At the DFT-r2SCAN level, MgMn4Ge3 (Pnma) shows a density of 5.99 g/cm³, an energy above competing phases of 83 meV/atom, a cohesive energy of 3.43 eV/atom and a states at Fermi level of 0.51 per eV per atom.
At the DFT-r2SCAN level, Tc2Mo3Ba5O15 (R-3m) shows a density of 7.09 g/cm³, an energy above competing phases of 36 meV/atom, a cohesive energy of 5.84 eV/atom and a states at Fermi level of 0.34 per eV per atom.
At the r2SCAN+U level, TiLa2O5 (P2_1/c) shows a volume of 13.0 Å³ per atom. As measured, TiLa2O5 (Pnma) has a volume of 15.32 Å³/atom (diffraction).
According to DFT-r2SCAN, a (211)-oriented surface of GaMn2Li2Te5 (C2) has a surface energy of 0.32 J/m².
At the PBEsol+DMFT at 600 K with a fixed double counting level, MnTi12Sc3C16 (Im-3m) (double counting: fixed, bands: pbesol, kelvin: 600) shows a magnetic ions' share of the states at the poorer edge of the gap by DMFT, taken as 0 if there is no gap or a wide band sets it of 0.00 %.
According to r2SCAN+U, V5Mg2O8 (P4_2/mmc) has a magnetic moment of 0.00 μB per atom.
At the r2SCAN+rVV10 level, Bi3GaAg3Sc (P4/mmm) (nonmagnetic calculation) shows a volume of 23.4 Å³ per atom.
According to r2SCAN+rVV10, Sn5In3Li3 (P-43m) has a density of 5.37 g/cm³, an energy above competing phases of 10 meV/atom, a cohesive energy of 2.95 eV/atom and a states at Fermi level of 0.04 per eV per atom.
At the r2SCAN+D4 level, a (20-1)-oriented surface of Nb2O3I4 (C2/c) shows a surface energy of 0.17 J/m².
According to DFT-HSE06, CmSI (P21/c) has a calculated least direct gap of 3.14 eV.
At the PET-OMAD, anharmonic (SCPH), on a structure that the potential relaxed and DFT didn't level, CdNa4OF4 (P4/mmm) (temperature: 300) shows an anharmonicity σ, without zero-point motion, at 300 K by SCPH in a learned potential of 0.32.
According to DFT-r2SCAN, FeMn5Ti4Si2 (P2/m) has a volume of 13.7 Å³ per atom.
At the r2SCAN+U level, Fe4F13 (R3) shows a largest atomic moment of 4.08 μB, a magnetisation of 0.13 T and a lead of parallel spins over the best other order of -132 meV per magnetic atom.
At the DFT-r2SCAN level, Mn3CrBa2P4 (P4_2/mcm) shows a calculated band gap of 0.00 eV.
At the DFT-r2SCAN level, LiSc2Cr3O12C2 (P-1) shows a volume of 10.4 Å³ per atom.
At the r2SCAN+rVV10 level, Fe2TaAs3 (Pmn2_1) (remark: the magnetic order is undecided) shows a magnetic moment of 0.01 μB per atom.
At the r2SCAN+rVV10 level, Ru2MgSe5 (Pca2_1) shows a formation energy of -0.71 eV per atom.
According to r2SCAN+rVV10, HfFe2Se4 (P-1) has a largest atomic moment of 3.20 μB, a magnetisation of 0.02 T and a lead of parallel spins over the best other order of -254 meV per magnetic atom.
At the r2SCAN+rVV10 level, SnO2 (P321) shows a magnetic moment of 0.00 μB per atom.
According to DFT-r2SCAN, MoZr2CuN4 (P2_1/m) has a volume of 11.2 Å³ per atom.
According to r2SCAN+rVV10, a (11-20)-oriented surface of Cr2Se2IBr (P3m1) has a surface energy of 0.75 J/m².
At the DFT-r2SCAN level, Cr3V2Si (P-3m1) shows a largest atomic moment of 2.22 μB, a magnetisation of 0.60 T and a size of the spin polarisation at Fermi level of 49 %.
According to r2SCAN+U, Tc3Cu2Sr3O10 (P-1) has a shear modulus of 66 GPa and a Young's modulus of 175 GPa.
At the DFT-r2SCAN level, ScGaSiO5 (Pnnm) shows a density of 3.70 g/cm³, an energy above competing phases of 63 meV/atom and a cohesive energy of 6.17 eV/atom.
According to the RPA on a reaction (on r2SCAN's orbitals, with some energies from r2SCAN), AlPt2Li (P2_1) (remark: from its rivals) has an energy given off on taking up N2 by the RPA of 1.68 eV per molecule.
According to DFT-r2SCAN, RuCa3O5 (Pmma) has a volume of 12.7 Å³ per atom.
At the r2SCAN+U+rVV10 level, Cu3FeGa2Rh2O9 (P-6m2) shows a net moment per magnetic atom with spins free to turn of 0.00 μB.
At the r2SCAN+rVV10 level, BiCo2Hf (Fm-3m) shows a magnetic moment of 0.65 μB per atom.
According to DFT-r2SCAN, V4Fe7MgO16 (P2/m) has a density of 4.96 g/cm³, an energy above competing phases of -3 meV/atom, a cohesive energy of 5.61 eV/atom and a states at Fermi level of 0.13 per eV per atom.
At the DFT-r2SCAN level, OsIr2O6 (P4_2/mnm) shows a mean linear thermal expansion at 300 K in the full quasi-harmonic approximation by r2SCAN of 3.3 10⁻⁶/K and a share of the positive part of the expansion at 300 K that modes with a negative Grüneisen parameter cancel, by r2SCAN of 4 %.
At the PET-MAD, harmonic, on a structure that the potential relaxed and DFT didn't level, GaGeBi2 (Pm) shows a lowest optical phonon at Γ (negative if imaginary) by a learned potential of 3 cm⁻¹, a highest phonon at Γ without the LO shift by a learned potential of 293 cm⁻¹, a lowest phonon among the waves that double the cell (negative if imaginary) by a learned potential of -6 cm⁻¹, a most imaginary phonon (negative, or 0 if there is none) by a learned potential of -6 cm⁻¹ and a top of the phonon spectrum by a learned potential of 293 cm⁻¹.
At the DFT-r2SCAN level, inverse Heusler CoFe2Ge shows a largest atomic moment of 2.84 μB, a magnetisation of 1.49 T, a size of the spin polarisation at Fermi level of 40 % and a lead of parallel spins over the best other order of 100 meV per magnetic atom. As measured, it has a saturation moment per atom of 1.35 μB (polycrystal, 5 K, SQUID magnetometry at 5 T).